First-principles data

## MgCuP [P-62m]
PBE results
c33: 180.9 GPa
c44: 34.18 GPa

## W₂MoReS₈ [P6̄m2, hexagonal]
rev-vdW-DF2 results
lattice parameter a: 3.171 Å
lattice parameter c: 24.65 Å
crystal density: 7.010 g/cc
mean NN distance: 2.412 Å

## ordered Ge₁.₅Si₁.₅N₄ [Cc, monoclinic], at a pressure of 10 GPa
r2SCAN results
remark: doubtful
hole effective mass (harmonic mean over directions): 1.368 m_e

## PbZrO₃ [Amm2, orthorhombic], [010] axis strained uniaxially by -0.75%
PBEsol results
minimum optical phonon frequency ω_min at the Γ point (imaginary modes negative): -69.29 1/cm

## galena (PbS)
MS2 results
remark: without LO-TO splitting
ω_max(Γ): 78 1/cm
observed: highest zone-centre phonon = 65.04 cm⁻¹ (300 K, zone-centre TO phonon)

## AuCrO₂ [C2/m, monoclinic]
PBEsol results
computed band gap Eg: 0.56 eV

## SnWO5 [I4mm]
vdW-DF-cx results
formation energy from the elements: -1.70 eV per atom

## Li₂AuSn [F4̄3m, cubic]
LDA results
electronic DOS in a window of about ±0.2 eV centered on the Fermi energy: 0.242 states/eV per atom
Fermi-surface average of vF: 10.81 10⁵ m/s

## PbMnCO₄ [Pnma, orthorhombic]
PBE+U results
largest atomic spin magnetic moment: 4.620 Bohr magnetons

## Ti2Ta2NbCo5 [P4/mmm], -1.5% biaxial strain in the (110) plane
r2SCAN results
electronic DOS in a window of about ±0.2 eV centered on the Fermi energy: 1.089 states/eV per atom

## TiPtS₄ [C2/m, monoclinic]
r2SCAN+rVV10 results
mean distance between the titanium site and the 6 closest atoms: 2.433 Å

## BaPbSn2O6 [I4mm]
PBEsol results
remark: without LO-TO splitting
ω_max(Γ): 751 1/cm

## Pb₂ZrRuO₆ [Fm3̄m, cubic], keeping the Ba₂ZrRuO₆ lattice
PBEsol results
mean NN distance: 2.171 Å
mean distance between the lead site and the 12 closest atoms: 2.879 Å

## ordered Hf₀.₅Ti₀.₅O₂ [C2, monoclinic], -2% biaxial strain parallel to (001)
optB88-vdW results
average volume per atom: 12.8 Å³ per atom

## ordered ZnTe₀.₇₅Se₀.₂₅ [P4̄3m, cubic]
Stillinger-Weber (force field) results
average volume per atom: 26.9 Å³ per atom

## CuCoO₂ [P4/mmm, tetragonal]
PBEsol results
remark: not the ground state
largest atomic spin magnetic moment: 2.231 Bohr magnetons

## Sr₂RuTaO₆ [P4/mmm, tetragonal]
LAK results
electronic DOS in a window of about ±0.2 eV centered on the Fermi energy: 0.195 states/eV per atom
degree of spin polarisation around EF: -87.26 %
largest atomic spin magnetic moment: 0.783 Bohr magnetons

## CuInTe2 [C2/m]
PET-MAD-S 1.6 (machine-learned potential) results
average volume per atom: 24.8 Å³ per atom
observed: CuInTe2 (I-42d): volume = 29.33 Å³/atom (diffraction)

## ZnO [P6₃/mmc, hexagonal]
vdW-DF-C09 results
remark: doubtful: it relaxed to a cell whose proportions differ from the given one's by over 8%
average volume per atom: 12.6 Å³ per atom
observed: ZnO (P63mc): volume = 11.90 Å³/atom (293 K, diffraction)

## ordered In₀.₄Ga₀.₆P [R3m, rhombohedral]
r2SCAN results
average volume per atom: 22.4 Å³ per atom

## Bi, isolated sheet
r2SCAN results
remark: without LO-TO splitting
ω_max(Γ): 146 1/cm

## rutile SnO2 [P42/mnm], +2% biaxial strain in the (001) plane
PBEsol results
computed band gap Eg: 0.26 eV
observed: unstrained SnO2 (P42/mnm): band gap = 3.6 eV (300 K, optical)

## Sr₃HfZr₂O₉ [Cmmm, orthorhombic]
LDA results
remark: doubtful: it includes the strain energy of another functional's geometry
formation energy from the elements: -3.69 eV per atom

## ordered CdS₀.₅Te₀.₅ [P4/mmm, tetragonal]
PET-MAD-S 1.6 (machine-learned potential) results
formation energy from the elements: -0.49 eV per atom